formula  symmetry  system  measured  functional  remark  result
sodium vanadium oxide NaVO₃  Cc  -  NaVO3 (Pnma): volume 13.85 Å³/atom (diffraction)  r2SCAN+rVV10  -  volume 11 Å³ per atom
Tm₉Ca₄H₄O₈F₁₅  P6₃mc  -  -  r²SCAN  -  shear modulus 59 GPa; Young's modulus 152 GPa
Ge₂₄Se₅  Imm2  -  -  r²SCAN  -  density 4.73 g/cm³; energy above competing phases 30 meV/atom; cohesive energy 3.70 eV/atom; states at Fermi level 0.02 per eV per atom
HfTiO4  I41/a  -  HfTiO4 (orthorhombic, Pbcn): optical gap 3.42 eV (nanostructure, nanocrystalline sputtered film, allowed indirect transition, optical transmission)  HSE  -  computed band gap 5.0 eV
lutetium copper indium telluride LuCu₂InTe₄  I-4  temperature: 600, bands: hse06, carriers: holes, doping: 19  -  AMSET without the carriers' screening of phonons (r2SCAN's bands fitted to HSE06's, with spin-orbit coupling)  -  Seebeck coefficient with 10¹⁹ holes per cm³ at 600 K by AMSET 480 μV/K; peak power factor with holes at 600 K by AMSET 14.5 μW/(cm K²); peak power factor with holes at 600 K by AMSET along the best axis 21.0 μW/(cm K²); ratio of the best axis's peak power factor with holes at 600 K by AMSET to the worst axis's at that doping 2.0; peak figure of merit with holes at 600 K for an assumed lattice 0.64
Mg-Ga compound Mg₇Ga₃  P6₃mc  -  -  r²SCAN  -  bulk modulus 44 GPa
PaAsSe  P4/nmm  -  -  GGA-PBEsol  -  volume 21 Å³ per atom
thorium protactinium carbide ThPa₃C₄  Cmmm  -  -  GGA-PBEsol  -  net magnetic moment 0.0 μB per atom
WO2  P-6m2  -  WO2 (P21/c): volume 11.09 Å³/atom (diffraction)  r2SCAN+rVV10  -  volume 12 Å³ per atom
NbTiPbBaO₆  F-43m  -  -  r²SCAN  -  formation energy -2.8 eV per atom
LaAlN2  Pbca  no spin  -  r²SCAN  -  formation energy -1.4 eV per atom
orthorhombic ZrSrO₃  Pnma  -  volume 13.79 Å³/atom (diffraction)  r²SCAN  -  volume 14 Å³ per atom
Na-Ga-Sn compound NaGaSn₂  Pna2₁  -  -  r²SCAN  -  bulk modulus 40 GPa
Rb4Cu6O5  P63/m  -  -  r2SCAN+U  -  shear modulus 10 GPa; Young's modulus 25 GPa
neodymium silver germanide NdAg₂Ge₂  I4/mmm  (001) face  -  r²SCAN  -  work function 3.8 eV
lutetium scandium selenide LuSc₂Se₆  P-3m1  -  -  r2SCAN+rVV10  -  width of the clear window above the lowest plasmon 0.00 eV; width of the hyperbolic range of photon energy 0.08 eV; chroma C* 3; lightness L* 59; redness a* -2; yellowness b* 3
YOsBeB  Pna21  (011) surface  -  r²SCAN  may be polar  surface energy 2.0 J/m²
Pt₂HgSe₂S₂  P2/m  -  -  r2SCAN+rVV10  -  volume 23 Å³ per atom
ZnGaGeN3  C2221  -  -  HSE  -  volume 11 Å³ per atom
B8 BaO  -  carriers: electrons  -  a model fitted to full electron-phonon transport (PBEsol, on bands fitted to HSE06's)  -  best power factor with electrons, as a mean over directions, by a model fitted to full matrix elements 5.2 μW/(cm K²)
LuHf3Be4Ge4  P-6m2  -  -  GGA-PBEsol  -  volume 15 Å³ per atom
Ga3Al  P42/mnm  -  -  r²SCAN  -  density 4.79 g/cm³; energy above competing phases 218 meV/atom; cohesive energy 2.81 eV/atom; states at Fermi level 0.37 per eV per atom
Sn₇Te₂Cl₁₀  P1  -  -  r2SCAN+rVV10  -  shear modulus 9 GPa; Young's modulus 23 GPa
Ta-Au compound TaAu₂  P6/mmm  -  -  r2SCAN+rVV10  -  spin polarisation of the current, negative for the minority spin 0.00 %; root-mean-square Fermi velocity 7.83 10⁵ m/s; lowest plasma frequency of any direction 3.27 eV; resistivity times mean free path 16.1 10⁻¹⁶ Ω m²; resistivity times mean free path, along the best axis 8.4 10⁻¹⁶ Ω m²; resistivity times mean free path, along the worst axis 29.8 10⁻¹⁶ Ω m²